DFT results

[Boltzmann equation in r²SCAN] La3ScO6 (R-3, No. 148): wave-like tunneling fraction of the lattice thermal conductivity at room temperature calculated with r2SCAN = 7.80 %, ratio of maximum to minimum directional lattice thermal conductivity at room temperature from the Boltzmann transport equation with the r2SCAN functional = 1.14, lattice thermal conductivity along the least conductive direction at room temperature (BTE, r2SCAN) = 4.90 W m⁻¹ K⁻¹, mean phonon Γ/ω (r2SCAN, 300 K) = 2.7 %, isotropic average of the lattice thermal conductivity tensor at room temperature (Boltzmann transport, r2SCAN meta-GGA) = 5.35 W m⁻¹ K⁻¹
[Boltzmann equation in r²SCAN] PbFCl-type BaHCl: wave-like tunneling fraction of the lattice thermal conductivity at room temperature calculated with r2SCAN = 2.49 %, ratio of maximum to minimum directional lattice thermal conductivity at room temperature from the Boltzmann transport equation with the r2SCAN functional = 1.63, lattice thermal conductivity along the least conductive direction at room temperature (BTE, r2SCAN) = 2.52 W m⁻¹ K⁻¹, mean phonon Γ/ω (r2SCAN, 300 K) = 2.5 %, isotropic average of the lattice thermal conductivity tensor at room temperature (Boltzmann transport, r2SCAN meta-GGA) = 3.59 W m⁻¹ K⁻¹
[Boltzmann equation in r²SCAN] TlCuZrSe3 (Cmcm, No. 63): wave-like tunneling fraction of the lattice thermal conductivity at room temperature calculated with r2SCAN = 18.63 %, mean phonon Γ/ω (r2SCAN, 300 K) = 5.6 %, isotropic average of the lattice thermal conductivity tensor at room temperature (Boltzmann transport, r2SCAN meta-GGA) = 1.06 W m⁻¹ K⁻¹; vs experimental value: thermal conductivity = 1.15 W/(m K) (295 K)
[Boltzmann equation in r²SCAN] Zn3Al2O6 (R3m, No. 160): wave-like tunneling fraction of the lattice thermal conductivity at room temperature calculated with r2SCAN = 2.54 %, ratio of maximum to minimum directional lattice thermal conductivity at room temperature from the Boltzmann transport equation with the r2SCAN functional = 1.81, lattice thermal conductivity along the least conductive direction at room temperature (BTE, r2SCAN) = 8.91 W m⁻¹ K⁻¹, mean phonon Γ/ω (r2SCAN, 300 K) = 1.9 %, isotropic average of the lattice thermal conductivity tensor at room temperature (Boltzmann transport, r2SCAN meta-GGA) = 13.70 W m⁻¹ K⁻¹
[Boltzmann equation in r²SCAN] BaCu2SnSe4 (Ama2, No. 40): wave-like tunneling fraction of the lattice thermal conductivity at room temperature calculated with r2SCAN = 13.14 %, ratio of maximum to minimum directional lattice thermal conductivity at room temperature from the Boltzmann transport equation with the r2SCAN functional = 1.41, lattice thermal conductivity along the least conductive direction at room temperature (BTE, r2SCAN) = 0.96 W m⁻¹ K⁻¹, mean phonon Γ/ω (r2SCAN, 300 K) = 4.9 %, isotropic average of the lattice thermal conductivity tensor at room temperature (Boltzmann transport, r2SCAN meta-GGA) = 1.17 W m⁻¹ K⁻¹
[Boltzmann equation in r²SCAN] hexagonal YGaO3 (P63cm, No. 185): wave-like tunneling fraction of the lattice thermal conductivity at room temperature calculated with r2SCAN = 6.80 %, ratio of maximum to minimum directional lattice thermal conductivity at room temperature from the Boltzmann transport equation with the r2SCAN functional = 1.54, lattice thermal conductivity along the least conductive direction at room temperature (BTE, r2SCAN) = 9.55 W m⁻¹ K⁻¹, mean phonon Γ/ω (r2SCAN, 300 K) = 2.8 %, isotropic average of the lattice thermal conductivity tensor at room temperature (Boltzmann transport, r2SCAN meta-GGA) = 11.27 W m⁻¹ K⁻¹
[Boltzmann equation in r²SCAN] ZnBe2Te3 (Cc): wave-like tunneling fraction of the lattice thermal conductivity at room temperature calculated with r2SCAN = 0.59 %, ratio of maximum to minimum directional lattice thermal conductivity at room temperature from the Boltzmann transport equation with the r2SCAN functional = 1.16, lattice thermal conductivity along the least conductive direction at room temperature (BTE, r2SCAN) = 16.04 W m⁻¹ K⁻¹, mean phonon Γ/ω (r2SCAN, 300 K) = 0.5 %, isotropic average of the lattice thermal conductivity tensor at room temperature (Boltzmann transport, r2SCAN meta-GGA) = 17.45 W m⁻¹ K⁻¹
[Boltzmann equation in r²SCAN] Gd5Ru2O12 (C2/m, No. 12): wave-like tunneling fraction of the lattice thermal conductivity at room temperature calculated with r2SCAN = 3.98 %, mean phonon Γ/ω (r2SCAN, 300 K) = 1.3 %
[Boltzmann equation in r²SCAN] SrB2S4 (P21/c, No. 14): wave-like tunneling fraction of the lattice thermal conductivity at room temperature calculated with r2SCAN = 12.65 %, ratio of maximum to minimum directional lattice thermal conductivity at room temperature from the Boltzmann transport equation with the r2SCAN functional = 2.02, lattice thermal conductivity along the least conductive direction at room temperature (BTE, r2SCAN) = 1.43 W m⁻¹ K⁻¹, mean phonon Γ/ω (r2SCAN, 300 K) = 1.7 %, isotropic average of the lattice thermal conductivity tensor at room temperature (Boltzmann transport, r2SCAN meta-GGA) = 2.12 W m⁻¹ K⁻¹
[Boltzmann equation in r²SCAN] double perovskite Ba2ScNbO6: wave-like tunneling fraction of the lattice thermal conductivity at room temperature calculated with r2SCAN = 7.30 %, ratio of maximum to minimum directional lattice thermal conductivity at room temperature from the Boltzmann transport equation with the r2SCAN functional = 1.00, lattice thermal conductivity along the least conductive direction at room temperature (BTE, r2SCAN) = 6.93 W m⁻¹ K⁻¹, mean phonon Γ/ω (r2SCAN, 300 K) = 2.2 %, isotropic average of the lattice thermal conductivity tensor at room temperature (Boltzmann transport, r2SCAN meta-GGA) = 6.93 W m⁻¹ K⁻¹
[Boltzmann equation in r²SCAN] Ag2InBS4 (I-4): wave-like tunneling fraction of the lattice thermal conductivity at room temperature calculated with r2SCAN = 20.8 %, ratio of maximum to minimum directional lattice thermal conductivity at room temperature from the Boltzmann transport equation with the r2SCAN functional = 1.47, lattice thermal conductivity along the least conductive direction at room temperature (BTE, r2SCAN) = 0.48 W m⁻¹ K⁻¹, mean phonon Γ/ω (r2SCAN, 300 K) = 4.2 %, isotropic average of the lattice thermal conductivity tensor at room temperature (Boltzmann transport, r2SCAN meta-GGA) = 0.63 W m⁻¹ K⁻¹